Simulation summary

Within HSE06 hybrid DFT, monoclinic ordered Ba0.5Ca0.5CO3 [C2/c, no. 15] is found to have a calculated minimum direct band gap of 6.83 eV and a calculated SOC-corrected band gap of 6.75 eV.
hexagonal La3MnGaSe7 [P63, no. 173] was studied in HSE06 hybrid DFT, where its calculated minimum direct band gap equals 2.84 eV.
monoclinic Cu2HfTe3 [C2/m, no. 12] was studied in HSE06 hybrid DFT, where its calculated minimum direct band gap equals 0.79 eV, its calculated SOC-corrected band gap equals 0.40 eV and its calculated lowest direct energy gap with spin–orbit effects equals 0.66 eV.
triclinic AsTe [P-1, no. 2] was studied in HSE06 hybrid DFT, where its calculated minimum direct band gap equals 0.54 eV, its calculated SOC-corrected band gap equals 0.29 eV and its calculated lowest direct energy gap with spin–orbit effects equals 0.54 eV.
monoclinic Cs2NpSnS4 [P2/m, no. 10] was studied in HSE06 hybrid DFT, where its calculated minimum direct band gap equals 1.36 eV.
tetragonal RbCeCu2F8 [I422, no. 97] was studied in HSE06 hybrid DFT, where its calculated minimum direct band gap equals 1.88 eV.
Na2B2O4(OH)4·6H2O [P-1] was studied in HSE06 hybrid DFT, where its calculated minimum direct band gap equals 6.51 eV and its calculated SOC-corrected band gap equals 6.49 eV.
monoclinic Co(NO3)2·2H2O [P21/c, no. 14] was studied in HSE06 hybrid DFT, where its calculated minimum direct band gap equals 4.40 eV.
monoclinic Li2Tl2ThS4 [C2/m, no. 12] was studied in r2SCAN meta-GGA, where its calculated minimum direct band gap equals 2.60 eV and its calculated SOC-corrected band gap equals 2.15 eV.
monoclinic Li2CuUSe4 [P2/m, no. 10] was studied in HSE06 hybrid DFT, where its calculated minimum direct band gap equals 0.41 eV.
Tutton salt K2Mg(SeO4)2·6H2O was studied in HSE06 hybrid DFT, where its calculated minimum direct band gap equals 6.25 eV and its calculated SOC-corrected band gap equals 6.25 eV.
Within HSE06 hybrid DFT, monoclinic C13H14ClN [P21, no. 4] is found to have a calculated minimum direct band gap of 3.59 eV and a calculated SOC-corrected band gap of 3.59 eV.
monoclinic Tl3TmSe3 [P21/m, no. 11] was studied in HSE06 hybrid DFT (remark: 4f levels left out), where its calculated minimum direct band gap equals 2.00 eV, its calculated SOC-corrected band gap equals 1.06 eV and its calculated lowest direct energy gap with spin–orbit effects equals 1.78 eV.
Within GW (G₀W₀@r2SCAN), 1T-HfSe2 [P-3m1] is found to have a calculated minimum direct band gap of 2.52 eV, a Z factor at the valence band edge of 0.77, a quasiparticle residue at the bottom of the conduction band of 0.77, a calculated SOC-corrected band gap of 1.32 eV and a calculated lowest direct energy gap with spin–orbit effects of 2.28 eV. Experimentally, it has a smallest direct gap of 2.02 eV (1T, reflectivity) and a band gap of 1.13 eV (1T octahedral layered).
monoclinic Sr3Ce2ZrN6 [C2/m, no. 12] was studied in HSE06 hybrid DFT, where its calculated minimum direct band gap equals 1.87 eV and its calculated SOC-corrected band gap equals 1.82 eV.
orthorhombic barium zinc oxide (BaZnO2) [Pnma, no. 62] was studied in HSE06 hybrid DFT, where its calculated minimum direct band gap equals 3.98 eV and its calculated SOC-corrected band gap equals 3.93 eV.